Computed values

## KPt$_{3}$B$_{2}$ [P6/mmm, hexagonal]
r2SCAN results
formation energy: -0.3 eV per atom

## Cs2AgAuF6 [P4/mmm]
r²SCAN+rVV10 results
volume: 18 Å³ per atom

## YPt$_{2}$Si$_{2}$ [I4/mmm, tetragonal], NM calculation
r2SCAN results
volume: 18 Å³ per atom

## Ba$_{4}$Al$_{5}$ [P6$_{3}$/mmc, hexagonal]
r2SCAN results
density: 3.93 g/cm³
expt.: density = 3.88 g/cm³ (single crystal, measured density)

## Na$_{2}$ZrGe$_{2}$O$_{7}$ [P-1, triclinic]
PBEsol results
rise of pressure for each kelvin at fixed volume and 300 K by PBEsol: 2.13 MPa/K

## Ta$_{2}$VGeC [Cmcm, orthorhombic]
r2SCAN results
formation energy: -0.6 eV per atom

## Lu$_{2}$O$_{3}$ [Pnma, orthorhombic], NM calculation
PBE results
theoretical band gap: 3.9 eV
expt.: Lu2O3 (Ia-3): band gap = 5.5 eV

## CuNiO2 [R-3m]
r2SCAN results
volume: 10 Å³ per atom

## LiVSi$_{2}$O$_{6}$ clinopyroxene [C2/c, monoclinic]
PBE results
density: 3.27 g/cm³
energy above competing phases: 41 meV/atom
cohesive energy: 6.03 eV/atom

## LiCo$_{2}$GeO$_{5}$ [P-1, triclinic]
r²SCAN+U results
formation energy: -1.6 eV per atom

## Li2IrO4 [P2/c]
r2SCAN results
formation energy: -1.4 eV per atom

## Na$_{2}$SrSe$_{2}$ [P-3m1, trigonal]
G0W0 with the Wannier-Mott model (from r²SCAN) results
remark: with the binding by the Wannier-Mott model
theoretical optical gap by G0W0 and the Bethe-Salpeter equation: 4.14 eV

## LiNi2ZnB2 (lithium nickel zinc boride) [P6222]
r2SCAN results
magnetic moment: 0.0 μB per atom

## Sr$_{2}$NiUO$_{6}$ [R-3, rhombohedral]
r²SCAN+U results
theoretical least direct gap: 1.93 eV

## FeP$_{2}$O$_{4}$F$_{4}$ [C2, monoclinic]
r²SCAN+U results
density: 2.60 g/cm³
energy above competing phases: 14 meV/atom

## KSbS$_{2}$ [Cc, monoclinic]
HSE06 results
theoretical band gap: 2.5 eV
expt.: KSbS2 (C2/c): band gap = 1.67 eV (polycrystal, 300 K, database entry flagged as not calculated)